Computed values

Within PET-OMat-S (machine-learned potential), Mg6In2N (Fm-3m, #225) is found to have a shear modulus (Hill average) of 21.80 GPa, a Young's modulus (Hill average) of 56.90 GPa, an elastic constant C11 of 70.02 GPa, an elastic constant C12 of 37.91 GPa, an elastic constant C44 of 26.76 GPa and a Poisson's ratio (Hill average) of 0.305.
L12 Au3Cu was studied in r2SCAN, where its lattice constant a equals 4.010 Å, its density equals 16.85 g/cm³, its mean distance to the nearest neighbour equals 2.836 Å and its mean distance from Au to its 12 nearest neighbours equals 2.836 Å. In experiments on it, a = 3.98 Å (diffraction).
Within PBEsol, Zr4TiNb3Ge4 (I-42m, #121) is found to have a volume of 18.0 Å³ per atom.
Within HSE06, Ba2GaAl (R3m) (remark: without LO-TO splitting) is found to have a highest zone-center phonon frequency of 301 cm⁻¹.
Mn2OsSi (Pmmm, #47) (+2.4% biaxial strain in the (100) plane, other dimensions held) was studied in PBEsol+SOC (remark: doubtful), where its calculated band gap equals 0.00 eV.
HfSTe (C2/m) was studied in rVV10, where its volume equals 28.3 Å³ per atom.
AgCo7 (P4/mmm) was studied in rVV10+SOC, where its net magnetic moment equals 1.42 μB per atom.
Y4N2Br3Cl3 (Cm, #8) was studied in r2SCAN, where its mean electron effective mass equals 1.40 electron masses.
Within PBEsol, Cu2Si (P-62m, #189) is found to have a calculated band gap of 0.00 eV.
Sr5AsP7 (Cm, #8) was studied in PET-OMat-S (machine-learned potential), where its shear modulus (Hill average) equals 28.44 GPa, its Young's modulus (Hill average) equals 69.86 GPa, its Poisson's ratio (Hill average) equals 0.228, its longitudinal speed of sound in a polycrystal equals 4.794 km/s, its transverse speed of sound in a polycrystal equals 2.845 km/s and its elastic Debye temperature equals 314.5 K.
Within LDA (VWN), LiCdIrH6 (F-43m) is found to have a calculated smallest direct gap of 3.722 eV.
Pd2Cd5Cu (Cmmm, #65) was studied in vdW-DF3-opt1, where its volume equals 17.2 Å³ per atom.
Within LDA, SrIrGe2 (R-3m) is found to have an elastic constant C13 of 56.94 GPa, an elastic constant C33 of 97.54 GPa, an elastic constant C44 of 52.07 GPa, a Poisson's ratio (Hill average) of 0.338, a longitudinal speed of sound in a polycrystal of 3.943 km/s and a transverse speed of sound in a polycrystal of 1.950 km/s.
Ti2AlCu (P4/mmm, #123) was studied in LDA, where its calculated band gap equals 0.00 eV.
Within PBEsol, ZnAlGaO4 (Imma, #74) is found to have a static dielectric constant of 10.1.
Within HSE06, Mo3In (P4/mmm, #123) is found to have a lowest optical phonon at the zone centre (negative if imaginary) of 121.8 cm⁻¹.
Cr3N2 (R-3m, #166) was studied in MACE-MPA-0 (machine-learned potential) (remark: without LO-TO splitting), where its highest zone-center phonon frequency equals 459 cm⁻¹.
Within rev-vdW-DF2, WSTe (R3m, #160) (at 0.5 GPa) is found to have a calculated band gap of 0.57 eV.
Within PBEsol, MgCd2S2Te (P3m1, #156) (at 3 GPa) (remark: without LO-TO splitting) is found to have a highest zone-center phonon frequency of 322 cm⁻¹.
Sc4AsSbBi2 (P2/m, #10) was studied in HSE06, where its volume equals 24.8 Å³ per atom.
TiMoCu (P4/nmm, #129) was studied in r2SCAN, where its lattice constant a equals 3.136 Å, its lattice constant c equals 8.834 Å, its density equals 7.928 g/cm³ and its mean distance to the nearest neighbour equals 2.624 Å.
BaSi2 (P6/mmm, #191) (+1% uniaxial strain along [11-20], other dimensions held) was studied in r2SCAN, where its lowest optical phonon at the zone centre (negative if imaginary) equals -83.30 cm⁻¹.
Within optB86b-vdW, In2Al2P3As (R3m, #160) (+3% biaxial strain in the (0001) plane) is found to have an energy relative to the unstrained cell of 18.37 meV/atom and a mean in-plane stress, positive in tension of 3.953 GPa.
Within HSE06, PtGe2 (Pnnm) (+1% biaxial strain in the (001) plane) is found to have a density of states within about 0.2 eV of the Fermi level of 0.279 states/eV per atom, an energy relative to the unstrained cell of 3.234 meV/atom and a mean in-plane stress, positive in tension of 3.050 GPa.
TaSiTe (P4/nmm) was studied in HSE06+D3(BJ), where its calculated band gap equals 0.00 eV.
Within PBEsol, MgLa2HfO6 (C2/m, #12) is found to have an elastic Debye temperature of 445.4 K.
Hf3SSe2Te3 (P3m1, #156) (-4.5% biaxial strain in the (0001) plane, other dimensions held) was studied in optB86b-vdW, where its density of states within about 0.2 eV of the Fermi level equals 0.276 states/eV per atom.
tetragonal BaPbO3 (I4/mcm) was studied in AM05, where its volume equals 15.9 Å³ per atom. As measured, BaPbO3 (C2/m) has a volume of 15.47 Å³/atom (diffraction).
TiCo2Al2 (I4/mmm, #139) (at 6 GPa) was studied in r2SCAN-L, where its net magnetic moment equals 0.54 μB per atom.
PtCl2Br2 (P2/m, #10) was studied in RPA@r2SCAN (remark: doubtful: it includes the strain energy of another functional's geometry), where its formation energy equals -0.41 eV per atom.
Within r2SCAN, InGa4P3As2 (R3m, #160) (+1.5% uniaxial strain along [11-20]) is found to have an energy relative to the unstrained cell of 1.861 meV/atom and a uniaxial stress, positive in tension of 1.767 GPa.
Within PBEsol, Li3UO4 (I4/mmm, #139) (+3% uniaxial strain along [100]) is found to have a net magnetic moment of 0.12 μB per atom.